Simulation summary

Sc4FeZn3 (P4/mmm) | hybrid DFT (HSE06) (remark: doubtful: it includes the strain energy of another functional's geometry) | formation energy -0.21 eV/atom
FeNi3P2 (C2/c) | BEEF-vdW (remark: doubtful: it includes the strain energy of another functional's geometry) | formation energy -0.45 eV/atom
AgCo4MnSe8 (F-43m) | DFT (PBEsol) | formation energy -0.32 eV/atom
tetragonal Ir₃Si (I4/mcm) | vdW-DF2 (remark: doubtful: it includes the strain energy of another functional's geometry) | formation energy -0.12 eV/atom [measured: formation enthalpy -36.7 kcal/mol (298 K)]
orthorhombic Ag₂ClF₂ (Fddd) | hybrid DFT (HSE06) (remark: doubtful: it includes the strain energy of another functional's geometry) | formation energy -0.82 eV/atom
W3Si4 (I4/mmm) | BLYP (remark: doubtful: it includes the strain energy of another functional's geometry) | formation energy 0.06 eV/atom
monoclinic Pb₃S₂Se (P2₁/m) | MS2 (remark: doubtful: it includes the strain energy of another functional's geometry) | formation energy -0.52 eV/atom
rhombohedral lanthanum orthoferrite (R3̄c) | hybrid DFT (HSE06) (remark: doubtful: it includes the strain energy of another functional's geometry) | formation energy -2.72 eV/atom [measured: LaFeO3 (Pnma): formation enthalpy -1351 kJ/mol (compiled experimental thermochemistry)]
orthorhombic Nb₅Ge (Cmmm) | r²SCAN+SOC | formation energy -0.19 eV/atom
cubic CrIrAl₂ (Fm3̄m) | DFT (LDA) (remark: doubtful: it includes the strain energy of another functional's geometry) | formation energy -0.48 eV/atom
monoclinic Cu₃AuAg₆ (C2) | DFT (PBEsol) | formation energy 0.06 eV/atom
triclinic MoWOsTe₄ (P1̄) | mBEEF (remark: doubtful: it includes the strain energy of another functional's geometry) | formation energy -0.20 eV/atom
SrPdIn (Pnma) | hybrid DFT (HSE06) (remark: doubtful: it includes the strain energy of another functional's geometry) | formation energy -0.76 eV/atom
orthorhombic TiNbNi₂ (Imma) | DFT (r2SCAN) | formation energy -0.25 eV/atom
Rh2Ag3AuZn6 (I4mm) | AM05 (remark: doubtful: it includes the strain energy of another functional's geometry) | formation energy -0.27 eV/atom
monoclinic MgCd₂Zn₃Se₆ (Cm) | hybrid DFT (HSE06) | formation energy -0.91 eV/atom